{"compound": "Ge₂Ni₃Y", "space_group": "P6/mmm, No. 191", "method": "r2SCAN meta-GGA", "incompressibility [GPa]": 147}
{"compound": "CCd₂NNi₆", "space_group": "P4/mmm, No. 123", "method": "r2SCAN meta-GGA", "incompressibility [GPa]": 203}
{"compound": "Co₃Mn₅", "space_group": "Cmmm, No. 65", "method": "r²SCAN+rVV10", "incompressibility [GPa]": 152}
{"compound": "CaFe₂O₄", "space_group": "Cmcm, No. 63", "measured": "CaFe2O4 (Pnma): bulk modulus 159 GPa (single crystal, single-crystal X-ray diffraction under pressure)", "method": "r²SCAN+U+rVV10", "incompressibility [GPa]": 183}
{"compound": "S₄Sc₈Se₃", "space_group": "C2/m, No. 12", "method": "r2SCAN meta-GGA", "incompressibility [GPa]": 88}
{"compound": "C₃Hf₂Zr₂", "space_group": "C2/c, No. 15", "method": "r2SCAN meta-GGA", "incompressibility [GPa]": 183}
{"compound": "Cu₂GeS₃", "space_group": "Imm2, No. 44", "method": "r2SCAN meta-GGA", "incompressibility [GPa]": 82}
{"compound": "MoZn₃", "space_group": "Pm3̄m, No. 221", "method": "r2SCAN meta-GGA", "incompressibility [GPa]": 154}